Computed values

crystal	symmetry	case	theory	calculated band-gap energy [eV]	experimental value
ordered In$_{0.2}$Ga$_{0.4}$Al$_{0.4}$Sb	Cm, monoclinic	(010) face, 4.4-Å-thick slab	HISS	1.94	-
YAlC	Cmcm, orthorhombic	(110) face, 13.0-Å-thick slab	r2SCAN+SOC	0.00	-
YSc$_{4}$	I4/mmm, tetragonal	(110) face, 4.7-Å-thick slab	HISS	0.00	-
Fe$_{5}$Ga	C2/m, monoclinic	(010) face, 8.0-Å-thick slab	LDA	0.00	-
AgCuS (silver copper sulfide)	Pnma, orthorhombic	(100) face, 7.9-Å-thick slab	sX-LDA	0.75	bulk AgCuS (room-temperature orthorhombic (beta), Cmc21): band gap 0.9 eV (optical diffuse reflectance)
ZrTi3Te8	R-3m	sheet, 2 layers	HSE06+D3(BJ)	0.00	-
AuCu$_{6}$In$_{2}$	C2/m, monoclinic	-	LDA	0.00	-
BaSrCdAs2	Cmc21	(100) surface, 4.5 Å film	HSEsol	1.40	-